Formula; Space group; Theory; Result; expt.
Tb7CoI12; R-3; r2SCAN+rVV10 shifted to the HSE06 gap; "refractive index at 589 nm (across c) 1.99; refractive index at 589 nm (along c) 2.44"; -
MnLiCsSe2; I-4m2; r2SCAN+rVV10 shifted to the HSE06 gap; "refractive index at 589 nm (across c) 2.27; refractive index at 589 nm (along c) 2.15"; -
SrYbO2H2Br2; P3m1; r2SCAN shifted to the HSE06 gap; "refractive index at 589 nm (across c) 1.85; refractive index at 589 nm (along c) 1.87"; -
MnPoI6; P-31m; r2SCAN+U+rVV10 shifted to the HSE06 gap; "refractive index at 589 nm (across c) 2.90; refractive index at 589 nm (along c) 3.01"; -
PbO; Cmce; r2SCAN+rVV10 shifted to the HSE06 gap; "refractive index at 589 nm (along a) 2.88; refractive index at 589 nm (along b) 2.79; refractive index at 589 nm (along c) 2.63"; "PbO (P4/nmm): refractive index = 2.535 (at 671 nm, along c); PbO (litharge, P4/nmm): refractive index = 2.665 (at 589 nm, in the basal plane)"
C13H14N4O3S; P-1; r2SCAN+rVV10 shifted to the HSE06 gap; "refractive index at 589 nm (at 18° from a) 1.54; refractive index at 589 nm (at 36° from b) 1.90; refractive index at 589 nm (at 15° from c) 1.94"; -
MgGeP2; P-4m2; r2SCAN shifted to the HSE06 gap; "refractive index at 589 nm (across c) 2.98; refractive index at 589 nm (along c) 3.25"; -
CsAgAlF6; Pnma; r2SCAN shifted to the HSE06 gap; "refractive index at 589 nm (along a) 1.91; refractive index at 589 nm (along b) 1.54; refractive index at 589 nm (along c) 1.55"; -